Simulation summary

[DFT (PBE)] BaPbHf2O6 in Amm2: reciprocal of the direction-averaged inverse hole effective mass = 1.614 mₑ
[PBE+D3(BJ)] HfZrS2Se2 in Pm: unit cell dimension a = 5.903 Å, b-axis lattice constant = 3.677 Å, length of lattice vector c = 6.354 Å, calculated density = 5.921 g/cm3, average distance from each atom to its closest neighbor = 2.581 Å, conventional-cell β = 90.05 degrees
[SevenNet-0 (machine-learned potential)] Sn8S2Se3Te3 in Pmm2, +2% biaxial strain in the (010) plane: V/N = 30 Å^3/atom
[MACE-MPA-0 (machine-learned potential)] Pb3O2Se in I4/mmm: ΔHf = -0.7 eV/atom
[DFT (PBEsol)] trigonal Li2ZrF6: lowest optical-branch frequency at the BZ center (negative for an imaginary mode) = 161.8 cm^-1, average ε∞ = 2.366, polarization-averaged long-wavelength refractive index = 1.538, birefringence Δn (ne − no) = 0.011
[DFT (PBE)] Au4Ag in C2/m, +1.5% uniaxial strain along [010], other dimensions held: density of electronic states g(E) within roughly 0.2 eV on either side of the Fermi level = 0.272 states/eV per atom
[DFT (PBEsol)] Fe3PtB4 in Imm2: calculated density = 9.915 g/cm3, average distance from each atom to its closest neighbor = 1.975 Å, unit cell dimension a = 2.984 Å, b-axis lattice constant = 3.012 Å, length of lattice vector c = 15.12 Å, ⟨dNN⟩ (Pt site, 7-fold coordination) = 2.272 Å
[DFT (PBE)] MoAg in Cmmm, +1% biaxial strain in the (100) plane: lowest optical-branch frequency at the BZ center (negative for an imaginary mode) = 72.50 cm^-1
[HSEsol] RuTe2 in Pa-3, at 6 GPa: theoretical band-gap energy = 0.6 eV [expt.: RuTe2 (Pa-3) at ambient pressure: band gap = 0.39 eV (single crystal, optical absorption)]
[DFT (PBEsol)] Cs2SiP2 in Ibam, -1.5% uniaxial strain along [010], other dimensions held: theoretical minimum direct energy gap = 1.527 eV
[SevenNet-l3i5 (machine-learned potential)] Pb2TiSnO6 in P4/mmm: V/N = 13 Å^3/atom
[PBE0] InGaO3 in R3c: theoretical minimum direct energy gap = 4.186 eV [expt.: InGaO3 (β-Ga2O3 type, C2/m): band gap = 3.3 eV (approximate)]
[DFT (PBE)] LuF3 in Pm-3m, on the lattice of ScF3 (remark: without LO-TO splitting): highest-frequency Γ mode without LO–TO splitting = 588 cm^-1 [expt.: unstrained LuF3 (Pnma): highest zone-centre phonon = 528 cm⁻¹ (295 K, polarized Raman)]
[DFT (r2SCAN)] Co2HfSi2 in I4/mmm, +2.4% uniaxial strain along [001], other dimensions held: density of electronic states g(E) within roughly 0.2 eV on either side of the Fermi level = 0.412 states/eV per atom
[DFT (r2SCAN)] WGeSi in Cm, -3% uniaxial strain along [010]: V/N = 14 Å^3/atom
[rSCAN] Mo2SSe3 in P3m1: theoretical band-gap energy = 0.8 eV